We ran GGA-PBE on CrSb2 [Fdd2] (-3% (010) biaxial strain) and found that its theoretical electronic band gap is 0.00 eV. Measurements on unstrained CrSb2 (Pnnm) find a band gap of 0.1 eV (single crystal, activated resistivity).